Simulation summary

Formula	Symmetry	Theory	Remark	Formation energy per atom [eV/atom]	observed
Ga2AlAs3	C222, orthorhombic	PBEsol	-	-0.4	-
Cu3BrI2	Imm2, orthorhombic	PBEsol	-	-0.3	-
Pb2Sn2STe3	P4/mmm	WC	-	-0.4	-
Sc5Ag4In	P4/mmm, tetragonal	HSE06	doubtful: it includes the strain energy of another functional's geometry	-0.3	-
TaNb2Cu2Al7	Cm, monoclinic	SCAN	doubtful: it includes the strain energy of another functional's geometry	-0.3	-
MgCd3Zn2Se6	Cm, monoclinic	PET-OMat-S (machine-learned potential)	-	-0.7	-
NaCaLaBr6	P3	optB88-vdW	doubtful: it includes the strain energy of another functional's geometry	-2.5	-
Ti5CuAl4	P4/mmm, tetragonal	LDA	doubtful: it includes the strain energy of another functional's geometry	-0.4	-
Cd2HgS2Te	I-4m2, tetragonal	HSE06	doubtful: it includes the strain energy of another functional's geometry	-0.5	-
L12 VIr3	-	HSE06	-	-0.6	-
tetragonal Zn3P2	-	MACE-MPA-0 (machine-learned potential)	-	-0.2	formation enthalpy -165.3 kJ/mol (298 K)
Zr2NiGeSi	C2/m	SevenNet-l3i5 (machine-learned potential)	-	-0.9	-
fluorite-type SnO2	Fm-3m, cubic	RPA@r2SCAN	-	-1.7	SnO2 (tetragonal, P42/mnm): formation enthalpy -581 kJ/mol (293 K)
Sb2Se3	R-3c, rhombohedral	r2SCAN+rVV10	doubtful: it includes the strain energy of another functional's geometry	-0.2	Sb2Se3 (Pnma): formation enthalpy -127.7 kJ/mol (298 K)
Mg3SeTe2	P-3m1, trigonal	LDA	-	-1.0	-
TaSi2	Pnma, orthorhombic	LAK	doubtful: it includes the strain energy of another functional's geometry	-0.3	TaSi2 (P6222): formation enthalpy -27.9 kcal/mol (298 K)
B2 NiHf	Pm-3m, cubic	PBEsol	-	-0.4	NiHf (Cmcm): formation enthalpy -96.6 kJ/mol, or -0.5006 eV/atom (298 K, direct synthesis calorimetry)
BaTlO6I	P312	MACE-MPA-0 (machine-learned potential)	-	-1.3	-
Y2CoIr2Pd	C2/m, monoclinic	HSE06	not the ground state	-0.8	-
La6InGe2	P-62m, hexagonal	LDA	doubtful: it includes the strain energy of another functional's geometry	-0.5	-
CoAgSn6	R-3, rhombohedral	LDA	-	0.1	-
NiGaSe2	Amm2, orthorhombic	MACE-MPA-0 (machine-learned potential)	-	-0.4	-
CaSnBi2O8	Imm2, orthorhombic	MACE-MPA-0+D3(BJ) (machine-learned potential)	-	-1.6	-
PdAu4Ag	F-43m, cubic	WC	doubtful: it includes the strain energy of another functional's geometry	0.2	-